Computed values

Within HSE06, ThFr2I6 in P-3m1 is found to have an average volume per atom of 52 Å³/atom.
Al5Pd6 in Immm was studied in MEAM (force field), where its average volume per atom equals 14 Å³/atom.
Within MACE-MPA-0 (machine-learned potential), ordered In0.5Ga0.5As0.5Sb0.5 in P3m1 is found to have an average volume per atom of 30 Å³/atom.
AgAuHf in P4/nmm was studied in PBEsol, where its average volume per atom equals 18 Å³/atom.
Al3GaIn2YN7 in Cm was studied in PBEsol, where its average volume per atom equals 13 Å³/atom.
Within r2SCAN, Cu4W in C2/m is found to have an average volume per atom of 13 Å³/atom.
Al3Co3Nb2TaLi3 in Cc was studied in PBEsol, where its average volume per atom equals 13 Å³/atom.
In4NbHf7 in Cm was studied in PBEsol (remark: doubtful: it relaxed to a cell whose proportions differ from the given one's by over 8%), where its average volume per atom equals 21 Å³/atom.
Within SevenNet-0 (machine-learned potential), ordered Sb2Se0.5Te2.5 in Imm2 is found to have an average volume per atom of 32 Å³/atom.
ordered Hf0.5Ti0.5Si in C2 was studied in OFR2, where its average volume per atom equals 16 Å³/atom.
Within SevenNet-0 (machine-learned potential), Ga2LaAg3O6 in C2/m is found to have an average volume per atom of 15 Å³/atom.
Within rVV10, Nb2CSSe in P3m1 is found to have an average volume per atom of 17 Å³/atom.
Within HSE06, Pb2MgCdSn2Se6 in C2 is found to have an average volume per atom of 26 Å³/atom.
In experiments on Ag2CO3 (P21/m), the volume is 12.57 Å³/atom (diffraction). monoclinic Ag2CO3 was studied in vdW-DF2, where its average volume per atom equals 14 Å³/atom.
Within r2SCAN+rVV10, CoNbGe in Pnma is found to have an average volume per atom of 14 Å³/atom.
Within r2SCAN, WNi3Ru in Cm is found to have an average volume per atom of 12 Å³/atom.